Computed values

Calculations on rhombohedral ordered Mg₀.₅Cd₀.₅S₀.₅Se₀.₅ (space group R3m, No. 160) (+2.4% uniaxial strain along [0001]) with HSE06@PBE yield a theoretical energy gap of 2.54 eV.

Calculations on Pd3P2S8 (space group P-3m1) (-3% uniaxial strain along [1-100]) with HSE06@PBE yield a theoretical energy gap of 2.47 eV. In experiments on unstrained Pd3P2S8 (P-3m1), the band gap is 2.12 eV.

Calculations on trigonal PbHgSeTe (space group P3m1, No. 156) with PBE+D3(BJ) yield a theoretical energy gap of 0.38 eV.

Calculations on tetragonal indium arsenide (space group P4/nmm, No. 129) with vdW-DF-cx yield a theoretical energy gap of 0.00 eV. Experiment gives InAs (cubic, F-43m) a band gap of 0.36 eV (300 K).

With HSEsol, we obtain for trigonal TiNb₂S₄Se₂ (space group P-3m1, No. 164) a theoretical energy gap of 0.00 eV.

Calculations on dolomite-type CaB₂SnO₆ (at 12 GPa) with PBEsol+D3(BJ) yield a theoretical energy gap of 4.53 eV.

With HSE06@PBE, we obtain for MgPb3S2Se2 (space group Cm) a theoretical energy gap of 1.00 eV.

Calculations on cubic sodium magnesium fluoride (space group Pm-3m, No. 221) with GGA-PBE yield a theoretical energy gap of 5.94 eV.

With HSE, we obtain for hexagonal TlScS₂ (space group P6₃/mmc, No. 194) a theoretical energy gap of 1.40 eV. In experiments on it, the band gap is 1.51 eV (optical).

With DFT-LDA, we obtain for rhombohedral alumina (space group R3m, No. 160) (+2.4% uniaxial strain along [0001]) a theoretical energy gap of 4.09 eV. Measurements on unstrained Al2O3 (R-3c) find a band gap of 8.8 eV.

Calculations on anatase-type iridium oxide with DFT-LDA yield a theoretical energy gap of 0.00 eV. In experiments on IrO2 (rutile, P42/mnm), the band gap is 0 eV (metallic, no gap).

Calculations on rhombohedral cadmium tin phosphide (space group R3m, No. 160) (+1.5% uniaxial strain along [0001]) with GGA-PBEsol yield a theoretical energy gap of 0.00 eV. Experiment gives unstrained CdSnP2 (chalcopyrite, I-42d) a band gap of 1.17 eV (direct, lowest interband transition A).